Calculated properties

DFT (PBE) run on B1 RbF, (001)-oriented surface, slab thickness = 8.6 Å finished: computed band gap = 4.81 eV [expt.: bulk RbF (Fm-3m): band gap = 10.0 eV (approximate value)]
optB86b-vdW run on Pd in Fm-3m, (111) surface, 20.1 Å film finished: work function = 5.51 eV [expt.: work function = 5.9 eV ((111) face)]
HSE06 hybrid DFT run on Mn2SeTe in P-6m2, Sb substituting for Se, 1 in 9 finished: net spin moment of the cell = 0.209 μB, largest spin moment on one atom = 4.280 μB
DFT (PBE) run on ordered W0.5Mo0.5Te2 in Pm, Sb replacing Te (SbTe) (site 4 of 8), site fraction 1/16 (remark: doubtful: it includes the strain energy of another functional's geometry) finished: substitution energy = 0.77 eV
DFT (PBEsol) run on titanium vanadium oxide TiVO4 in I-4m2, (100)-oriented surface, slab thickness = 7.5 Å finished: mean distance to the nearest neighbour = 1.823 Å, distance between the film's outermost nuclei = 6.138 Å, shortest distance between two atoms = 1.724 Å
r2SCAN meta-GGA run on molybdenum oxide MoO3 in P4/nmm finished: volume = 14.2 Å³ per atom [expt.: MoO3 (Pnma): volume = 12.69 Å³/atom (diffraction)]
DFT (PBE) run on ordered Cs0.25K0.75HgSb in P2/m finished: lattice constant a = 8.503 Å, lattice constant b = 4.908 Å, lattice constant c = 10.87 Å, β of the conventional cell = 90.21 °
DFT (PBE) run on TaSTe in F-43m, (001)-oriented surface, slab thickness = 16.0 Å finished: density of states within about 0.2 eV of the Fermi level = 0.510 states/eV per atom
r2SCAN meta-GGA run on lithium iron oxide LiFeO2 in R-3m finished: net moment = 1.25 μB per atom
MACE-MPA-0 (machine-learned potential) run on ordered Cd0.5Zn0.5S in R3m, (11-20)-oriented surface, slab thickness = 7.9 Å finished: surface energy = 0.31 J/m²
optB86b-vdW run on NbAsP, (100)-oriented slab, ~8 Å thick, indexed on the ordered crystal's axes finished: work function = 3.92 eV
DFT (PBEsol) run on B2 CoAl in Pm-3m, (110)-oriented surface, slab thickness = 12.0 Å finished: work function = 4.97 eV